DFT results

Formula & Symmetry & System & Method & Volume [Å³ per atom] & observed \\
\hline
rhombohedral HgHfO$_{3}$ & R$\bar{3}$c & - & MACE-MPA-0 (machine-learned potential) & 13 & - \\
α-cobalt metal & P6$_{3}$/mmc & - & SevenNet-l3i5 (machine-learned potential) & 11 & volume 11.08 Å³/atom (diffraction) \\
tetragonal PtAgCu$_{2}$ & P4/mmm & - & EAM (force field) & 14 & - \\
monoclinic ordered FeTe0.5Se0.5S & Pm & 1 + 1 superlattice & GGA-PBEsol & 16 & - \\
orthorhombic PdNiGeSi & Pmm2 & - & r²SCAN & 14 & - \\
TiAu & P-3m1 & 4 + 4 superlattice & EAM (force field) & 18 & TiAu (Pm-3m): volume 17.23 Å³/atom (diffraction) \\
rhombohedral InAlO$_{3}$ & R3c & - & GGA-PBE & 11 & - \\
rocksalt common salt & - & - & MACE-MPA-0 (machine-learned potential) & 23 & volume 22.42 Å³/atom (295 K, diffraction) \\
AlInGa2Sb4 & Pm & 1 + 1 superlattice & GGA-PBEsol & 30 & - \\
monoclinic Ag$_{5}$CuInSn & Pm & 2:2 superlattice & GGA-PBE & 18 & - \\
rhombohedral ordered Hg$_{0.5}$Zn$_{0.5}$Se & R3m & - & PBEsol+D3 & 26 & - \\
FeCoPt3PdNi2 & Pmm2 & 1 + 1 superlattice & GGA-PBE & 14 & - \\
rhombohedral ZnCdC$_{2}$O$_{6}$ & R32 & 2:2 superlattice & MACE-MPA-0 (machine-learned potential) & 11 & - \\
rhombohedral Li$_{2}$TaNbO$_{6}$ & R3 & 2:2 superlattice & GGA-PBE & 11 & - \\
trigonal ZnCdHg$_{4}$S$_{2}$Te$_{4}$ & P3m1 & 2:2 superlattice & PET-MAD-S 1.6 (machine-learned potential) & 31 & - \\
orthorhombic Sn$_{2}$Si$_{2}$CGe$_{3}$ & Pmm2 & - & GGA-PBEsol & 21 & - \\
rhombohedral CdZnAsI & R3m & - & AM05 & 32 & - \\
AgCuIn2Se2S2 & C2 & 1 + 1 superlattice & DFT-LDA & 23 & - \\
triclinic Ge$_{2}$SnSiO$_{8}$ & P1 & 2:2 superlattice & MACE-MPA-0+D3(BJ) (machine-learned potential) & 16 & - \\
cubic Mg$_{3}$Sb$_{2}$As$_{4}$ & P$\bar{4}$3m & - & rVV10 & 29 & - \\
InGaN2 & Pmc21 & - & PET-OMat-S (machine-learned potential) & 14 & - \\
monoclinic ZrSnSe$_{2}$S$_{2}$ & Pm & 1:1 superlattice & PBE+D3(BJ) & 24 & - \\
trigonal ordered Al$_{0.5}$Ga$_{0.5}$P & P3m1 & 2:2 superlattice & PET-OMat-S (machine-learned potential) & 21 & - \\
rhombohedral CsLuSe$_{2}$ & R$\bar{3}$m & - & LAK & 32 & - \\